First-principles data

When Ba4CrSe5 (space group P4/nmm) is calculated with r2SCAN+rVV10 (remark: the magnetic order is undecided), the maximum on-site magnetic moment is 3.40 Bohr magnetons, the net magnetization is 0.14 T, the unsigned degree of spin polarisation at EF is 100 % and the energy of the lowest non-ferromagnetic order relative to the ferromagnetic state is 0.0 meV per magnetic atom.
We ran r2SCAN meta-GGA on Sr2NiAl2O7 (space group P-421m, No. 113) and found that its maximum on-site magnetic moment is 2.04 Bohr magnetons, its net magnetization is 0.00 T and its energy of the lowest non-ferromagnetic order relative to the ferromagnetic state is -21.7 meV per magnetic atom.
We ran r2SCAN meta-GGA on UCoNi (space group Imma, No. 74) and found that its maximum on-site magnetic moment is 1.10 Bohr magnetons and its unsigned degree of spin polarisation at EF is 33 %.
When trimanganese dinitride (space group P63/mmc, No. 194) is calculated with r2SCAN meta-GGA, the maximum on-site magnetic moment is 3.54 Bohr magnetons, the net magnetization is 0.00 T, the unsigned degree of spin polarisation at EF is 0.0 % and the energy of the lowest non-ferromagnetic order relative to the ferromagnetic state is -454 meV per magnetic atom. In experiments on Mn3N2 (I4/mmm), the ordered moment is 3.4 μB (for Mn, 11 K, neutron powder diffraction).